First-principles data

tetragonal TaMo₅Ir₂ (P4̄m2, No. 115); DFT-r2SCAN; electronic DOS in a window of about ±0.2 eV centered on the Fermi energy: 1.017 states/eV per atom
Hf2V2C3N (Pmmm); DFT-HSE06; calculated energy gap: 0.00 eV
MgCdZnTe3 (P63mc); DFT-r2SCAN; mean atomic volume: 32.5 Å³ per atom
hexagonal MoPdGe (P6̄2m, No. 189); DFT-HSE06; electronic DOS in a window of about ±0.2 eV centered on the Fermi energy: 0.503 states/eV per atom
monoclinic Sr₄S₃O (C2/m, No. 12); DFT-PBEsol; transverse acoustic velocity vT in polycrystalline form: 2.539 km/s; ΘD (elastic): 292.7 K
orthorhombic Rb₂LiBi (Cmcm, No. 63), biaxial ε∥ = +1%, (001) plane; DFT-HSE06 (remark: without LO-TO splitting); highest optical phonon frequency at Γ: 406 cm⁻¹
orthorhombic Au₂Ag₃ (Immm, No. 71); TM; mean atomic volume: 16.9 Å³ per atom
hexagonal MgCN₂ (P6₃/mmc, No. 194), under 4.5 GPa; HSE06+BSE; exciton binding energy (lowest direct state): 1.179 eV; refractive index n at 589 nm with electron-hole interaction: 1.899
monoclinic Au₂CaGeSe₂Te₂ (C2, No. 5); LMBJ (remark: doubtful: the cells may differ in a second way, such as a distortion that only some of them made, so their differences needn't come from the stated change); calculated direct band gap: 1.814 eV
rhombohedral Na₂NiO₂ (R3̄m, No. 166); DFT-HSE06 (remark: doubtful: it relaxed to a cell whose proportions differ from the given one's by over 8%); max. atomic spin moment ms: 1.730 μB
rhombohedral Ga₂Al₃N₃P₂ (R3m, No. 160); BLYP (remark: doubtful: it includes the strain energy of another functional's geometry); ΔEf: -0.62 eV atom⁻¹
cubic LiNbOsGe (F4̄3m, No. 216); N12; ΔEf: -0.44 eV atom⁻¹
tetragonal ZrRu₄Si₃ (P4/mmm, No. 123), using the ZrRu₄Al₃ cell parameters; DFT-PBEsol; room-temperature resistivity: 69.8 micro-ohm cm
Tl2ThSnS4 (P2/m); DFT-HSE06; calculated energy gap: 1.41 eV
monoclinic HfTa₂Pt₂S₁₀ (C2/m, No. 12), +1.5% biaxial strain parallel to (100), zero out-of-plane strain; DFT (LDA); electronic DOS in a window of about ±0.4 eV centered on the Fermi energy: 0.322 states/eV per atom
tetragonal InSb₂O₄Br (P4/mmm, No. 123); M11; photon energy at which the absorption coefficient reaches 10 μm⁻¹: 7.815 eV; power reflection coefficient at 589 nm: 10.50 %; refractive index at a wavelength of 589 nm: 1.958; imaginary part of the refractive index at 589 nm: 0.000; refractive index at a wavelength of 193 nm: 2.266; imaginary part of the refractive index at 193 nm: 0.000
Al4P3Sb (Amm2); optPBE-vdW (remark: without LO-TO splitting); highest optical phonon frequency at Γ: 416 cm⁻¹
monoclinic Ag₂HgSnS₃Se (Cm, No. 8); DFT-HSE06; mean atomic volume: 25.7 Å³ per atom
tetragonal ZnPbP₂ (I4̄2d, No. 122), +3% biaxial strain parallel to (001), zero out-of-plane strain; DFT-HSE06; calculated direct band gap: 0.265 eV; strain energy per atom: 18.81 meV/atom; mean in-plane stress σ∥ (positive = tensile): 4.056 GPa
trigonal InGa₃Te₃Se (P3m1, No. 156); r2SCAN+D3(BJ); conduction-band effective mass: 0.29 m0
rhombohedral NaIrF₆ (R3̄, No. 148); DFT-PBEsol (remark: doubtful: it relaxed to a cell whose proportions differ from the given one's by over 8%; without LO-TO splitting); highest optical phonon frequency at Γ: 659 cm⁻¹
YPd2Ge2 (I4/mmm), +1% uniaxial strain along [100]; DFT-HSE06; mean atomic volume: 18.3 Å³ per atom
trigonal Sc₃InGa₂N₆ (P3m1, No. 156); GW (G0W0 from HSE06); calculated direct band gap: 2.261 eV
cubic BN (F4̄3m, No. 216); BLYP+D3(BJ); calculated energy gap: 4.90 eV [measured: band gap 6.0 eV (cubic (zincblende), indirect)]
SrCa2O3 (Immm); DFT-r2SCAN; ΔEf: -2.93 eV atom⁻¹
rhombohedral MgCd₃Pb₂O₈ (R3̄m, No. 166); PET-OMat-S+D3(BJ) (machine-learned potential); single-crystal elastic constant C44: 27.97 GPa; Poisson's ratio (Hill): 0.395; longitudinal acoustic velocity (polycrystalline average): 4.537 km/s; transverse acoustic velocity vT in polycrystalline form: 1.891 km/s; ΘD (elastic): 262.6 K
CGe2Si5 (P3m1), +1.5% shear strain between [11-20] and [1-100]; DFT-PBEsol; lowest optical phonon frequency at Γ (imaginary shown as negative): 68.39 cm⁻¹
orthorhombic BeSiAs₂ (Pna2₁, No. 33); HISS; conduction-band effective mass: 0.31 m0
orthorhombic SiO₂ (C222₁, No. 20); DFT-r2SCAN; ΔEf: -3.01 eV atom⁻¹ [measured: SiO2 (P3221): formation enthalpy -910.6 kJ/mol (298.15 K, CODATA key value)]
beta-GaS (P63/mmc); HSE06+D3; mean atomic volume: 22.0 Å³ per atom [measured: volume 21.57 Å³/atom (diffraction)]
wolframite-type ScTaO₄, -3% [010] uniaxial strain; DFT-PBEsol; lowest optical phonon frequency at Γ (imaginary shown as negative): 112.0 cm⁻¹; average high-frequency dielectric constant: 5.141; orientationally averaged refractive index in the long-wavelength limit: 2.268
tetragonal MgSe (P4₂/mnm, No. 136); r2SCAN+rVV10; mean atomic volume: 27.0 Å³ per atom